DFT results

BaSrHf2O6 (space group Cmmm), neutral hafnium vacancy defect (Vac_Hf), 30-atom cell; PBE; net spin moment of the cell 4 μB; largest spin moment on one atom 0.517 μB
MgZn3O4 (space group I222), under -1.5% of biaxial strain in the (100) plane; HSEsol; theoretical widest gap near the Fermi level 2.857 eV; theoretical gap between filled and empty levels 2.857 eV [measured: Mg0.25Zn0.75O (alloy, wurtzite, P63mc): band gap 3.8 eV (film, 300 K, optical absorption)]
hexagonal close-packed metallic rhodium(10-11) slab, 10.4 Å film; PBE; work function 5.1 eV [measured: Rh (Fm-3m): work function 4.98 eV (thermionic emission)]
PbCd2S3(100) slab (space group Imm2), 6.3 Å film; PBEsol; mean distance to the nearest neighbour 2.540 Å; distance between the film's outermost nuclei 4.715 Å; shortest distance between two atoms 2.483 Å
GaAlN2(11-20) slab (space group P3m1), 9.4 Å film; LDA; mean distance to the nearest neighbour 1.852 Å; distance between the film's outermost nuclei 7.897 Å; shortest distance between two atoms 1.785 Å
GaAl2P2As(11-20) slab (space group P3m1), 3.9 Å film; r2SCAN; electron affinity 3.7 eV
GaAlAsSb (space group Pmm2); r2SCAN; lattice constant a 4.182 Å; lattice constant b 4.184 Å; lattice constant c 5.920 Å
W2Mo3 (space group C2/m), neutral molybdenum vacancy defect (Vac_Mo) (site 1 of 2), 25-atom cell; PBEsol; density of states within about 0.4 eV of the Fermi level 0.579 states/eV per atom
MnBi (manganese bismuth) (space group P63/mmc), antimony dopant on a bismuth site (Sb_Bi), 6.25% Sb; LDA (remark: doubtful); density of states within about 0.4 eV of the Fermi level 0.918 states/eV per atom; spin polarisation near the Fermi level -33.60 %
MgSiO3 (magnesium metasilicate) (space group C2/m), (100) surface plane, 18.8 Å film; PBE; surface energy 0.1 J/m²
YTiGe(100) slab (space group P4/nmm), 8.0 Å film; MACE-MPA-0 (machine-learned potential); surface energy 1.4 J/m²
ZnO (zinc(II) oxide), (110) thin film, about 9 Å thick; PBEsol; lattice constant a 3.022 Å; lattice constant b 4.274 Å; mean distance to the nearest neighbour 2.046 Å; height between the outermost atoms 7.451 Å